Calculated properties

- NaTl2CrF6 (Fm-3m): PBE+U magnetization M 0.30 μB/atom
- europium(II) hydride (Fm-3m): r2SCAN meta-GGA magnetization M 2.32 μB/atom
- MoReTe₄ (P-6m2): DFT (PBEsol) magnetization M 0.07 μB/atom
- CoFe₃ (P4/mmm): rSCAN magnetization M 2.42 μB/atom [experiment: Fe0.75Co0.25 (alloy, Im-3m): saturation moment per atom 2.45 μB (magnetization)]